First-principles data

- Pb2HfTiO6 [Pmm2]: PBE cell volume per atom 13.9 Å³ per atom
- ordered Sn0.2Ge0.1Si0.7 [#160]: GFN1-xTB (tight binding) cell volume per atom 24.0 Å³ per atom
- GdTiO3 [#62]: PBE+U max. atomic spin moment m_s 6.800 μ_B
- t-zirconium oxide, ε_[001] = +1.2%, uniaxial: GW (G0W0 from PBE) calculated E_g 5.57 eV; vs measured: unstrained ZrO2 (tetragonal, P42/nmc): band gap 5.8 eV
- RuIr3Si8 [#12]: PBE cell volume per atom 15.5 Å³ per atom
- pyrite-type palladium diselenide, pyrite-type starting structure: LDA calculated E_g 0.00 eV; vs measured: PdSe2 (layered pentagonal, Pbca): band gap 0.49 eV (300 K, photoconductor spectral response)
- Janus SnSSe [P3m1]: LDA (VWN) hole effective mass m_h* harmonically averaged over directions 0.663 mₑ
- Sr2TiMnS6 [Fm-3m]: PBE (remark: doubtful: it includes the strain energy of another functional's geometry) E_form -1.41 eV/atom